DFT results

Calculations on V6NiPd in Pm-3 with r²SCAN yield a cell volume per atom of 13 Å³ per atom. Calculations on ZrMnPd6 in P4/mmm with HSE yield a cell volume per atom of 16 Å³ per atom. Calculations on Fe7Si in I4/mmm with GGA-PBEsol yield a cell volume per atom of 11 Å³ per atom. Calculations on PtSn4 in Ccce with HSE12s yield a cell volume per atom of 24 Å³ per atom. In experiments on PtSn4 (Ccce), the volume is 23.39 Å³/atom (diffraction). With MACE-MPA-0 (machine-learned potential), we obtain for Ag2InSeS2 in Cc (+2% biaxial strain in the (001) plane) a cell volume per atom of 26 Å³ per atom. With MACE-MPA-0 (machine-learned potential), we obtain for ordered Sr0.8Ba0.2O in I4/m a cell volume per atom of 18 Å³ per atom. With r²SCAN, we obtain for In6P4AsSb in P3m1 (-2% (0001) biaxial strain) a cell volume per atom of 27 Å³ per atom. With r²SCAN, we obtain for Rb2SnCl4I2 in I4/mmm a cell volume per atom of 35 Å³ per atom. Calculations on HfCoGe in Pnma with GGA-PBEsol yield a cell volume per atom of 15 Å³ per atom. With r²SCAN, we obtain for In2Ti2O7 in C2/m a cell volume per atom of 14 Å³ per atom. Calculations on CaAuCd3 in I4mm with r²SCAN yield a cell volume per atom of 24 Å³ per atom. Calculations on ilmenite-type magnesium metagermanate with rigid-ion Morse (force field) yield a cell volume per atom of 10 Å³ per atom. As measured, it has a volume of 9.67 Å³/atom (diffraction). With GGA-PBEsol, we obtain for GdSH in P-6m2 a cell volume per atom of 15 Å³ per atom. Calculations on bismuth tribromide in R-3 with r2SCAN+D3(BJ) yield a cell volume per atom of 36 Å³ per atom. Measurements on BiBr3 (C2/m) find a volume of 36.37 Å³/atom (diffraction). With PET-OMAD-S (machine-learned potential), we obtain for InBi2 in P6/mmm (+1.6% uniaxial strain parallel to [1-100]) a cell volume per atom of 30 Å³ per atom. Calculations on PbBeZn2Te4 in P3m1 with HSE yield a cell volume per atom of 31 Å³ per atom. Calculations on CoRh4 in I4/m with BLYP (remark: doubtful) yield a cell volume per atom of 14 Å³ per atom. Calculations on CoNi2Al3 in P4/mmm with SevenNet-0 (machine-learned potential) yield a cell volume per atom of 12 Å³ per atom. With GGA-PBEsol, we obtain for TiNbRh6Ga4 in Cmmm a cell volume per atom of 14 Å³ per atom. With GGA-PBEsol, we obtain for Y3Ru4Sb in R-3m a cell volume per atom of 18 Å³ per atom. With PET-OMat-S (machine-learned potential), we obtain for LaCoNb2O7Br in P4/mmm (-1.5% (001) biaxial strain) a cell volume per atom of 15 Å³ per atom. With r²SCAN, we obtain for Ni6FeIr in P-3m1 a cell volume per atom of 11 Å³ per atom. Calculations on Zr4HfTaMo2C8 in C2/m with GGA-PBEsol yield a cell volume per atom of 12 Å³ per atom. Calculations on In2SnF4 in I4/mmm with rev-vdW-DF2 yield a cell volume per atom of 19 Å³ per atom. Calculations on Pt3CuGe6 in R-3m (+2% uniaxial strain parallel to [0001]) with r²SCAN yield a cell volume per atom of 18 Å³ per atom. Calculations on LaYSi2O7 in C2 (C2 order with 100% unlike pairs) with HSE yield a cell volume per atom of 14 Å³ per atom. Calculations on InGa3P2Sb2 in Cmm2 (+1.5% uniaxial strain along [100]) with r²SCAN yield a cell volume per atom of 26 Å³ per atom. With r²SCAN, we obtain for epsilon-tricobalt nitride (+1.6% (10-10) biaxial strain) (remark: doubtful) a cell volume per atom of 10 Å³ per atom. With MACE-MPA-0 (machine-learned potential), we obtain for Pd6NiAg in P4/mmm a cell volume per atom of 15 Å³ per atom. With DFT-LDA, we obtain for hcp indium a cell volume per atom of 25 Å³ per atom. As measured, In (I4/mmm) has a volume of 25.49 Å³/atom (diffraction). With PET-OMat-S (machine-learned potential), we obtain for Ba2Ti13O22 in Cmce a cell volume per atom of 11 Å³ per atom. Measurements on it find a volume of 11.20 Å³/atom (diffraction). Calculations on CaRu2S5O in Cm with CHGNet 0.3.0 (machine-learned potential) yield a cell volume per atom of 17 Å³ per atom.